formula; symmetry; case; theory; average volume per atom [Å³/atom]; expt.
RuNiGe; P6₃/mmc; -; PET-OMat-S (machine-learned potential); 13; -
RuO₄; C2/c; at 4 GPa; rev-vdW-DF2; 13; -
MgTiO3; I4/mcm; -; rigid-ion Morse (force field); 11; MgTiO3 (R-3): volume 10.26 Å³/atom (diffraction)
Al; I4₁/amd; -; DFT-PBE; 19; Al (Fm-3m): volume 16.41 Å³/atom (diffraction)